DFT results

CsNO (Amm2); LDA; average volume per atom 19.0 Å3/atom
Fe$_3$CoPdCu (Amm2); PET-OMat-S (machine-learned potential); average volume per atom 12.3 Å3/atom
ordered CdS$_{0.5}$Se$_{0.5}$ (P3m1); MACE-MPA-0+D3(BJ) (machine-learned potential); average volume per atom 27.1 Å3/atom
ordered Si$_{0.5}$Ge$_{0.125}$Sn$_{0.375}$ (Cm), under biaxial strain of -3% in the (001) plane; LDA; average volume per atom 23.5 Å3/atom
Ge$_2$SiC (Pmm2), 12 GPa; PET-MAD-S 1.6 (machine-learned potential); average volume per atom 15.2 Å3/atom
zinc-blende GaP; LDA; average volume per atom 19.5 Å3/atom [expt.: volume = 20.24 Å³/atom (diffraction)]
Zr$_4$GeO$_{10}$ (Immm); r2SCAN+D3(BJ)-ATM; average volume per atom 10.6 Å3/atom
tetragonal HfNbW2Mo4 (P4/mmm); r2SCAN; average volume per atom 16.5 Å3/atom
orthorhombic ZnGeN$_2$, under biaxial strain of -1.5% in the (001) plane; PBEsol; average volume per atom 11.1 Å3/atom [expt.: unstrained ZnGeN2 (Pna21): volume = 11.40 Å³/atom (diffraction)]
NaI (Fm-3m), -1.5% uniaxial strain along [111]; PBEsol; average volume per atom 32.6 Å3/atom [expt.: unstrained NaI (Fm-3m): volume = 33.90 Å³/atom (diffraction)]
trigonal Te; PBE+D3(BJ); average volume per atom 32.0 Å3/atom [expt.: volume = 33.94 Å³/atom (diffraction)]
Mn$_3$IrN (P$\bar{4}$m2); SevenNet-l3i5 (machine-learned potential) (remark: doubtful); average volume per atom 11.9 Å3/atom [expt.: Mn3IrN (Pm-3m): volume = 11.98 Å³/atom (diffraction)]
Sr2SnPbO6 (Pmm2); SevenNet-0 (machine-learned potential); average volume per atom 15.0 Å3/atom
Ta$_8$CN$_7$ (Pm); r2SCAN; average volume per atom 13.0 Å3/atom
HfZr2VO8 (P-4m2); PET-OMat-S (machine-learned potential); average volume per atom 11.0 Å3/atom
L12 NbCo3 (Pm-3m); SevenNet-0 (machine-learned potential); average volume per atom 12.2 Å3/atom
TiNiSi$_2$ (P4/mmm), under biaxial strain of +1.5% in the (001) plane; PET-OMat-S (machine-learned potential); average volume per atom 13.0 Å3/atom
hcp Cd (P6$_3$/mmc), under biaxial strain of -4.5% in the (10$\bar{1}$0) plane; CHGNet 0.3.0 (machine-learned potential); average volume per atom 22.4 Å3/atom [expt.: unstrained Cd (P63/mmc): volume = 21.59 Å³/atom (diffraction)]
In2GaAlN4 (Cm); GFN1-xTB (tight binding); average volume per atom 14.9 Å3/atom
ordered Hf$_{0.25}$Zr$_{0.25}$Ti$_{0.5}$O$_2$ (P$\bar{4}$m2); MACE-MPA-0 (machine-learned potential); average volume per atom 10.9 Å3/atom
Sr$_2$AlBiO$_6$ (Fm$\bar{3}$m); r2SCAN; average volume per atom 12.6 Å3/atom
Cu$_6$InSn (P4/mmm), under biaxial strain of -0.5% in the (001) plane; PBE; average volume per atom 14.5 Å3/atom
Zr$_8$CoPd$_2$Cd (P4/mmm); PBE; average volume per atom 20.4 Å3/atom
tetragonal Pt$_2$Si, under biaxial strain of -0.5% in the (001) plane; PET-OMAD-S (machine-learned potential); average volume per atom 15.2 Å3/atom [expt.: unstrained Pt2Si (I4/mmm): volume = 15.49 Å³/atom (diffraction)]